Task: estimate the GGA-PBEsol result for the point defect As$_\text{Si}$ (next to 5 Si, 3 Ta and 2 Ti) in TiTa$_3$Si$_8$ (space group C222, #21) (6.25% As).
Answer: density of states within about 0.4 eV of the Fermi level 0.328 states/eV per atom

Task: estimate the GGA-PBEsol result for schiavinatoite (BNbO$_4$).
Answer: lattice constant a 6.220 Å, lattice constant c 5.477 Å, density 5.257 g/cm³, mean distance to the nearest neighbour 1.565 Å and mean distance from O to its nearest neighbour 1.470 Å
As measured, BNbO4 (I41/amd) has a = 6.214, c = 5.476 Å (diffraction) and a density of 5.27 g/cm³ (zircon type, X-ray density).

Task: estimate the PET-OMat-S (machine-learned potential) result for RuGe (space group Pm-3m, #221).
Answer: energy of formation -0.21 eV/atom

Task: estimate the AM05 result for NiMnP (space group P-62m, #189).
Answer: density of states within about 0.4 eV of the Fermi level 0.663 states/eV per atom, spin polarisation near the Fermi level -47.20 % and largest spin moment on one atom 2.232 μB

Task: estimate the rev-vdW-DF2 result for the t-NbLaO$_4$ (001) surface (5.9 Å film).
Answer: ionization energy 7.00 eV

Task: estimate the GGA-PBEsol result for the NiZrSi$_2$ (100) surface (space group Pmn2$_1$, #31) (5.8 Å film).
Answer: surface energy 1.66 J/m2

Q: What does CHGNet 0.3.0 (machine-learned potential) give for the WHfO$_4$ (100) surface (space group Cmmm, #65) (13.5 Å film)?
A: The surface energy is 0.71 J/m2.

Q: What does r²SCAN give for Ni$_2$PdPtSiGe$_3$ (space group Pm, #6)?
A: The energy of formation is -0.39 eV/atom.

Q: What does GGA-PBEsol give for AlCuTe$_2$ (space group I-42d, #122)?
A: The lattice constant a is 6.003 Å and the lattice constant c is 11.93 Å.
As measured, it has a = 5.976, c = 11.8 Å (chalcopyrite, 298 K).

Task: estimate the GGA-PBEsol result for the (11-20) surface of TaRu (space group R-3m) (5.8 Å film).
Answer: computed band gap 0.00 eV

Q: What does HSEsol give for the ordered Si$_{0.5}$Ge$_{0.5}$O$_2$ (100) surface (space group P2$_1$, #4) (4.4 Å film)?
A: The ionization energy is 9.75 eV.

Q: What does LDA give for the (100) surface of Cd2SSe (space group Pmn21) (4.2 Å film)?
A: The surface energy is 0.40 J/m2.

Q: What does RPBE give for MoSi2-type ZnTi$_2$ (remark: doubtful: it includes the strain energy of another functional's geometry)?
A: The energy of formation is -0.15 eV/atom.

Task: estimate the r²SCAN result for the point defect Zr$_\text{Ta}$ in Co$_6$TaTi (space group P4/mmm, #123) (1 in 4) (remark: doubtful: it includes the strain energy of another functional's geometry).
Answer: substitution energy 0.54 eV

Q: What does GGA-PBE give for Hf6ZrMoN4 (space group Imm2)?
A: The mean distance from Mo to its 3 nearest neighbours is 2.180 Å.

Q: What does GGA-PBEsol give for the PtTiSi$_2$ (100) surface (space group Pmn2$_1$, #31) (8.0 Å film)?
A: The density of states within about 0.2 eV of the Fermi level is 0.495 states/eV per atom.